Calculated properties

Pt₄SrP₆ in C2/c, phosphorus-site silicon (site 3 of 3), 1-in-24 replacement | PET-MAD-S 1.6 (machine-learned potential) | substitution energy: 0.65 eV
Ga₂PdPtCa(100) surface in P4/nmm, 4.1 Å thick | LDA (remark: doubtful: it includes the strain energy of another functional's geometry) | γ_surf: 1.29 J/m2
Al₄Fe₃ in C2/m | HSE06 (remark: doubtful) | E_f: -0.20 eV atom⁻¹
Al₂InScN₄ in Pmm2, neutral aluminum vacancy (site 1 of 2), simulation box of 32 atoms | HSE06 | calculated largest eigenvalue gap in the neighborhood of the Fermi level: 2.215 eV | calculated occupied-unoccupied gap: 0.000 eV
AgLaCaSi₃ in Fmmm, silicon-site zinc (site 1 of 2), 1-in-12 replacement | GGA-PBEsol | N(E) within ~0.4 eV of E_F: 0.372 states/eV per atom
U2Pd2In in P4/mbm | PET-OMat-S (machine-learned potential) (remark: doubtful: it relaxed to a cell whose proportions differ from the given one's by over 8%) | cell volume per atom: 22.2 Å³ per atom
Ti6Sn2O in P-3m1 | r²SCAN | cell volume per atom: 16.0 Å³ per atom
Fe2Co2Ge, (0001) film, about 12 Å thick (on the ordered crystal's own axes), with Ni for the outermost Fe | HSE06 (remark: doubtful) | work function φ: 4.10 eV
Ni₃Pt₃Ir(0001) surface in R-3, 8.6 Å thick | PET-OMat-S (machine-learned potential) | γ_surf: 1.69 J/m2
SnRhIrLaP(100) surface in P4/nmm, 8.2 Å thick | r²SCAN | work function φ: 3.93 eV
SnMn₃ in P6₃/mmc, tin-site lutetium, 1-in-6 replacement | PBEsol+DMFT | largest screened d-shell local moment in the paramagnetic phase: 2.172 μB | maximum short-time (τ = 0) d-shell moment: 2.767 μB
BeLi₂Ge in F-43m | HSE06 | cell volume per atom: 12.1 Å³ per atom
NbTa₂, (10-10) surface slab, film thickness ~12 Å, {211}-oriented with respect to the parent cubic axes, Zr in place of the outermost Ta | GGA-PBEsol | N(E) within ~0.2 eV of E_F: 1.376 states/eV per atom
Sn₆Ni₄Ca(001) surface in I-42m, 4.7 Å thick | PET-OMat-S (machine-learned potential) | γ_surf: 0.73 J/m2
Co₂IrSc₄(10-11) surface in R-3m, 11.2 Å thick | HSE06 (remark: doubtful: it includes the strain energy of another functional's geometry) | γ_surf: 1.65 J/m2
Pt₅IrLa₈ in I-4, neutral antisite iridium on the platinum sublattice (site 2 of 2), supercell size: 28 atoms, reference: pure elements | r²SCAN | ΔE_f: 0.71 eV
MoV₅Si₂ in P-4m2, vanadium-site zirconium (site 1 of 2), 1-in-20 replacement | HSE06 | substitution energy: 1.64 eV
V₂O₅ in Cc, neutral oxygen vacancy (site 3 of 5), simulation box of 28 atoms | LC-ωPBE (remark: doubtful) | calculated largest eigenvalue gap in the neighborhood of the Fermi level: 7.293 eV [expt.: undoped V2O5 (orthorhombic layered (Pmmn)): optical gap = 2.3 eV (single crystal, 300 K, transmission EELS)]
AlZnBaSi₂(100) surface in I-4m2, 6.7 Å thick | LDA (remark: doubtful: it includes the strain energy of another functional's geometry) | γ_surf: 0.88 J/m2
Ga₂RuHf₆ in P-62m, gallium-site lead, 1-in-6 replacement | PET-OMAD-S (machine-learned potential) | substitution energy: 0.83 eV
SnCdPb₆S₈ in P2/m, neutral antisite tin on the sulfur sublattice (next to 1 Cd and 5 Pb), supercell size: 32 atoms, reference: pure elements | LDA (remark: doubtful: it includes the strain energy of another functional's geometry) | ΔE_f: 2.57 eV
MgNi2Cu3 in R-3m, (0001) surface, 6.3 Å film | GGA-PBEsol | γ_surf: 1.31 J/m2
Bi₂AuSr(100) surface in P4/nmm, 7.1 Å thick | GGA-PBEsol | work function φ: 3.46 eV
MoSi₂, (101) surface slab, roughly 12 angstroms thick | HSE06 | work function φ: 5.06 eV